Crystal & Space group & Functional & Result & measured \\
\hline
Cs$_3$AgSe$_2$ & R$\bar{3}$c & HSE06 & calculated minimum direct band gap 2.72 eV & - \\
TlSbTeSe & P2$_1$/c & r²SCAN & calculated minimum direct band gap 1.14 eV & - \\
AgI & Fm-3m & HSE06 & calculated minimum direct band gap 3.43 eV & AgI (P63mc): band gap 2.8 eV \\
Na$_2$PdC$_2$ & P$\bar{3}$m1 & r2SCAN+rVV10 & calculated minimum direct band gap 1.05 eV & smallest direct gap 2.09 eV (powder, diffuse reflectance) \\
MgBeB$_2$C & Pnma & PBE & calculated minimum direct band gap 0.61 eV & - \\
zinc tetracyanonickelate (ZnNi(CN)$_4$) & P4$_2$/mcm & r²SCAN & calculated minimum direct band gap 3.53 eV & - \\
CsZnGaAs$_2$ & I$\bar{4}$m2 & HSE06 & calculated minimum direct band gap 0.15 eV & - \\
Ca$_5$MnO$_6$ & C2/m & r2SCAN+U & calculated minimum direct band gap 3.46 eV & - \\
As$_2$Te$_9$Cl$_4$ & C2 & HSE06 & calculated minimum direct band gap 1.36 eV & - \\
K$_3$NaZrO$_4$ & P$\bar{4}$3m & HSE06 & calculated minimum direct band gap 3.64 eV; calculated density 2.85 g/cm^3 & - \\
Cs$_2$AgYI$_6$ & Fm$\bar{3}$m & HSE06 & calculated minimum direct band gap 3.69 eV & - \\
MgBe$_2$H$_6$ & C2 & r2SCANh & calculated minimum direct band gap 6.72 eV; calculated density 0.95 g/cm^3; E$_{compound}$ − E$_{competing}$ phases 24 meV per atom & - \\
lanthanum scandate (LaScO$_3$) & R$\bar{3}$c & r²SCAN & calculated minimum direct band gap 4.62 eV & LaScO3 (Pnma): band gap 6.0 eV (onset of optical conductivity) \\
NbS$_2$ICl & Cm & HSE06 & calculated minimum direct band gap 2.38 eV & - \\
GaAlO$_3$ & R$\bar{3}$ & r²SCAN & calculated minimum direct band gap 5.13 eV & GaAlO3 (alloy, R-3c): band gap 6.45 eV (film, XPS energy-loss onset) \\
Li$_2$CrHO$_2$ & Immm & r²SCAN & calculated minimum direct band gap 1.38 eV & - \\
LiCaAl$_3$N$_4$ & I4$_1$/a & HSE06 & calculated minimum direct band gap 4.55 eV & - \\
CeNiGe & P6$_3$/mmc & HSE06 & calculated minimum direct band gap 0.54 eV & - \\
barium hafnium sulfide (BaHfS$_3$) & Pm$\bar{3}$m & HSE06 & calculated minimum direct band gap 1.87 eV & - \\
CuPN2 & R-3m & r2SCANh & calculated minimum direct band gap 1.82 eV; calculated density 5.73 g/cm^3; E$_{compound}$ − E$_{competing}$ phases 175 meV per atom & - \\
Cu4Mg5S7 & P-3m1 & HSE06 & calculated minimum direct band gap 2.82 eV & - \\
BeSiO$_3$ & Aem2 & HSE06 & calculated minimum direct band gap 7.77 eV & - \\
CeMgF$_6$ & Fm$\bar{3}$m & HSE06 & calculated minimum direct band gap 5.25 eV & - \\
Ni$_2$MnTeO$_6$ & R3 & r2SCAN+U & calculated minimum direct band gap 1.75 eV & - \\